Computed values

r2SCAN run on W5Zn2C4 (R3m, rhombohedral) finished: net spin moment = 0.00 μB per atom
r2SCAN run on HfSiO4 (I41/amd) finished: self-trapping energy of the hole polaron = 0.36 eV, single-particle level of the hole polaron measured from the VBM = 1.36 eV
r2SCAN run on PbV6S8 (P1, triclinic) finished: formation energy = -1.19 eV/atom
r2SCAN run on Ta2MoB6 (P6/mmm) finished: V/N = 9.0 Å³ per atom
VASP (PBEsol with hybrid band edges) run on ZnTe–CdTe alloy (20% CdTe) doped with P to 10^19.33 cm⁻³ and grown at 800 °C at anion share 0.65 finished: base-10 logarithm of the hole concentration per cm³ = 19.33, acceptor binding energy = 0.0457 eV, log₁₀ of the charge carried by compensating defects in e per cm³ = 17.18, dopant supersaturation = 0.427 eV
VASP (HSE06 on PBE+U geometries) run on C–Ge in Ga30In6N36 finished: defect level position above Ev = 0.4325 eV, energy barrier for hole capture = 0.00807 eV, photoluminescence energy = 1.83 eV, radiative capture coefficient for electrons = 2.56 10⁻¹³ cm³/s
r2SCAN, against HSE06's band edges run on Tl2Re3Se6 (C2/c, monoclinic), H in an interstitial position finished: formation energy of H_i⁺ at the VBM relative to H2 gas = 0.91 eV
HSE06 defect energies with mass action run on WSe2 grown at 1100 °C (anion share 0.75) with Nb at a doping level of 10^19 cm⁻³ (remark: in holes, at the solubility limit) finished: log10 of the doping limit in cm⁻³ = 21.03
LDA run on Li4(SO4)S (P-42m, tetragonal) finished: net spin moment = 0.00 μB per atom
PBE run on ThOs2(111) slab (Fd-3m, cubic), another cut finished: surface energy = 2.00 J/m²
PBEsol with the dimer method run on Cd PKA in GaSb (ε = −2%) finished: return barrier = 0.191 eV
r2SCAN run on IrInSn(111) slab (F-43m, cubic) finished: Ea(H2O(g) dissociative adsorption, r2SCAN) = 0.33 eV, H2O dissociation barrier relative to the adsorbed molecule at the r2SCAN level = 0.69 eV, transition-state (TS) energy for H2O splitting at the r2SCAN level = 0.33 eV, ΔE_ads of undissociated H2O at the r²SCAN level = -0.36 eV, r2SCAN final-state (FS) energy of H2O split into neighbouring adsorbates = -0.19 eV
r2SCAN+rVV10 run on αII-VO(PO4), (001) surface plane finished: semi-local DFT ionization potential (IP) = 7.95 eV, semilocal electron affinity χ = E_vac − EC = 6.11 eV
r2SCAN run on HgIn2Se4 (I-42m, tetragonal) finished: V/N = 29.1 Å³ per atom; vs experiment: HgIn2Se4 (I-4): volume 28.00 Å³/atom (diffraction)
r2SCAN+rVV10 run on Rb2PtBr4 (P4/mmm, tetragonal) finished: V/N = 35.8 Å³ per atom
r2SCAN run on ordered Mg0.5Cd0.5Te (R3m, rhombohedral) finished: mass density = 4.71 g/cc, energy above the lowest-energy combination of other phases = 2 meV/atom, energy of cohesion = 2.64 eV/atom
r2SCAN run on PbTaF7 (C2/c, monoclinic) finished: net spin moment = 0.00 μB per atom
r2SCAN run on BaLaNi2N2 (Pmn21, orthorhombic) finished: V/N = 18.2 Å³ per atom
PET-MAD, harmonic (on a structure that the potential relaxed and DFT didn't) run on Rb3MgH5 (Immm, orthorhombic) finished: frequency of the softest zone-centre optic mode with a machine-learning interatomic potential (negative when imaginary) = 61 1/cm, ω_max(Γ) (MLIP, no LO-TO splitting) = 1101 1/cm, minimum phonon frequency over cell-doubling q-points with a machine-learned interatomic potential (negative values denote imaginary frequencies) = 39 1/cm, most negative phonon frequency (MLIP, 0 if no imaginary modes) = 0 1/cm, MLIP maximum phonon frequency = 1222 1/cm, MLIP-predicted mean phonon wavenumber = 475 1/cm
r2SCAN run on YNpO4 (R-3m, rhombohedral) finished: stabilisation of the most favourable collinear or non-collinear magnetic structure with respect to FM = 86 meV per magnetic atom
r2SCAN run on SiC: 4H-SiC with 1 B and 1 N added, and 1 C removed, structure fa1d60 finished: net change in energy since the start = -2.95 eV
VASP (PBEsol with hybrid band edges) run on SnSe grown at 450 °C (anion share 0.9) with Na at a doping level of 10^15.4 cm⁻³ finished: base-10 logarithm of the hole concentration per cm³ = 18.64, log₁₀ of the charge carried by compensating defects in e per cm³ = 12.83, solid solubility as log10(atoms/cm³) = 19.88, dopant supersaturation = -0.827 eV
VASP (PBEsol) run on Si with 5% Ge, doped with 10^16.1 cm⁻³ In, grown at 580 °C (remark: in holes, at the solubility limit) finished: log10 of the doping limit in cm⁻³ = 16.28
VASP (HSE06 single points, Freysoldt) run on threefold vacancy beside Sn in HfO2 at Δμ(O) = −2 eV finished: thermal depth of the first trapped electron = 2.33 eV, optical detrapping energy of the first captured electron = 4.05 eV, binding energy = 0.390 eV